Computed values

ferruccite (NaBF4), (0 0 1) surface plane, 10.4 Å slab by HSE06@PBE -> computed E_gap 10.04 eV
AlB3P4, sheet by PBEsol -> computed E_gap 1.39 eV
(0001) hexagonal Gd2O3 surface (space group No. 164), 17.5 Å slab by HSE06+D3(BJ) -> computed E_gap 5.25 eV [experimental value: bulk Gd2O3 (bixbyite, Ia-3): band gap 5.3 eV]
ZnTe (space group F-43m) by r2SCAN -> computed E_gap 1.79 eV [experimental value: band gap 2.2 eV (approximate)]
IrPd2NiGe2 (space group P-4m2), (001) surface, 6.4 Å film by r2SCAN+rVV10 -> computed E_gap 0.00 eV
NbWS2Se2 (space group No. 8), two-dimensional (2D) nanosheet, layer count 1 by r2SCAN+rVV10 -> computed E_gap 0.00 eV
ZrTa3C4 (space group Pm-3m) by LAK -> computed E_gap 0.00 eV
SnO2 (space group P3221) by PBEsol -> computed E_gap 1.70 eV [experimental value: SnO2 (rutile, P42/mnm): band gap 3.8 eV (powder, UV-vis-NIR diffuse reflectance)]
MgZn3O4 (space group Cm) by HSE06@PBE -> computed E_gap 3.13 eV [experimental value: MgZn3O4 (alloy, P63mc): band gap 3.83 eV (film, optical absorption)]
ZnCdTe2 (space group No. 115) by PBEsol -> computed E_gap 0.94 eV
PbBr2 (space group No. 62), two-dimensional (2D) nanosheet, layer count 1 by LDA -> computed E_gap 2.61 eV
Ca2I3Br (space group No. 12) by GLLB-SC -> computed E_gap 6.38 eV